First-principles data

1. LuOI (P4/nmm): MACE-MPA-0+D3(BJ) (machine-learned potential) volume 22 Å³/atom; vs observed: volume = 22.80 Å³/atom (293 K, diffraction)
2. In5GaSb3As3 (No. 8): PET-MAD-S 1.6 (machine-learned potential) bulk modulus 49 GPa
3. cubic perovskite YAlO3: MACE-MPA-0 (machine-learned potential) shear modulus (Hill average) 128.1 GPa, Young's modulus (Hill average) 314.0 GPa, elastic constant C11 346.2 GPa, elastic constant C12 113.6 GPa, elastic constant C44 136.5 GPa, Poisson's ratio (Hill average) 0.226
4. ScTlSe2 (No. 166), -3.6% uniaxial strain along [0001], other dimensions held: GGA-PBEsol (remark: without LO-TO splitting) top optical phonon 268 cm-1
5. Hf4GaN3 (No. 194): GGA-PBEsol volume 13 Å³/atom
6. Si4CGe3 (Amm2), -0.8% uniaxial strain along [010]: r²SCAN (remark: doubtful) density of states within about 0.2 eV of the Fermi level 0.096 states/eV per atom
7. Zn3Si2GeN6 (No. 157), +1.6% uniaxial strain along [11-20]: GGA-PBE energy relative to the unstrained cell 1.866 meV/atom, uniaxial stress, positive in tension 3.512 GPa
8. MgZn4O5 (No. 82), +1% biaxial strain in the (001) plane: MACE-MPA-0 (machine-learned potential) energy relative to the unstrained cell 0.791 meV/atom, mean in-plane stress, positive in tension 1.003 GPa
9. Zn2HfSnO6 (No. 146), +4.5% shear strain between [0001] and [11-20]: SevenNet-l3i5 (machine-learned potential) energy relative to the unstrained cell 4.945 meV/atom, shear stress 2.993 GPa
10. NaLiNb2O6 (No. 146), at 3 GPa: GGA-PBE calculated band gap 3.3 eV
11. AlB5P6 (P-62m): GFN1-xTB (tight binding) calculated smallest direct gap 0.267 eV
12. La2CoTiO6 (No. 123): GGA-PBEsol density of states within about 0.2 eV of the Fermi level 0.165 states/eV per atom, spin polarisation near the Fermi level -1.99 %
13. NiCu (Cmmm): MEAM (force field) energy relative to the P4/mmm structure 84.78 meV/atom
14. BaO6BrCl (No. 9): GGA-PBEsol (remark: doubtful) mean electron mass 1.77 m_e
15. YCrO3 (R-3c), -0.5% biaxial strain in the (0001) plane: DFT-LDA net moment 0.0 μB/atom
16. In2TeSe, two-dimensional (2D) nanosheet, -2% biaxial strain in its plane: GGA-PBE energy relative to the unstrained cell 5.794 meV/atom, mean in-plane stress, positive in tension -1.229 N/m